First-principles data

1. NiBiNaTeO₆ [R3]: HSE06 calculated smallest valence-to-conduction band separation at the same k-point 4.00 eV, density 7.07 g/cm3, energy relative to competing phases 58 meV atom⁻¹
2. rutile ruthenium(IV) oxide: r2SCAN modulus of rigidity (G) 109 GPa, E 288 GPa
3. orthorhombic silicon disulfide: r2SCAN+rVV10 atomic volume 24.3 Å³/atom [expt.: volume 24.96 Å³/atom (diffraction)]
4. Nd3SbSe3 [R3c]: r2SCAN density 6.96 g/cm3, energy relative to competing phases 45 meV atom⁻¹
5. NbO₂Br (niobium dioxide bromide) [Pnma]: r2SCAN+rVV10 formation enthalpy -2.37 eV/atom
6. WTaNa₅S₈ [P4̄]: r2SCAN density 3.29 g/cm3, energy relative to competing phases 26 meV atom⁻¹, cohesive energy 4.15 eV/atom
7. TaI₂Cl₂ [Immm]: r2SCAN+rVV10 magnetization M 0.00 μB/atom
8. L12 Ru₃Nb [Pm3̄m]: r2SCAN modulus of rigidity (G) 134 GPa, E 349 GPa